Calculated properties

LDA gives Cu2CdGeSSe3 (#8) (3 GPa) a cell volume per atom of 21 Å³ per atom.

non-SCC DFTB (tight binding) predicts that moganite (SiO2) (ε_biax = +1.5% in the (100) plane) has a cell volume per atom of 13 Å³ per atom. In the lab, unstrained SiO2 (C2/c) shows a volume of 12.67 Å³/atom (298 K, diffraction).

GGA-PBEsol gives Sr5MgSeS5 (#8) a cell volume per atom of 26 Å³ per atom.

PET-MAD-S 1.6 (machine-learned potential) gives intermetallic V3Mo (#225) a cell volume per atom of 14 Å³ per atom.

GFN1-xTB (tight binding) gives Ir (-1.5% uniaxial strain parallel to [111]) a cell volume per atom of 15 Å³ per atom. In the lab, unstrained Ir (Fm-3m) shows a volume of 14.15 Å³/atom (diffraction).

GGA-PBEsol gives the magnesium tin telluride MgSnTe2 (#166) a cell volume per atom of 29 Å³ per atom.

GGA-PBEsol gives SrIrCoB2 (I-4m2) a cell volume per atom of 15 Å³ per atom.

HSE predicts that YMn2SiP (#107) (remark: doubtful) has a cell volume per atom of 17 Å³ per atom.

GGA-PBEsol gives the potassium mercury indium selenide KHg2InSe4 (#23) a cell volume per atom of 30 Å³ per atom.

r²SCAN gives the lithium indium telluride LiInTe2 (#164) a cell volume per atom of 27 Å³ per atom.

MACE-MPA-0 (machine-learned potential) gives GaAl3N2Bi2 (#35) (remark: doubtful: it relaxed to a cell whose proportions differ from the given one's by over 8%) a cell volume per atom of 20 Å³ per atom.

EAM (force field) predicts that MoPt3 (R-3m) has a cell volume per atom of 15 Å³ per atom.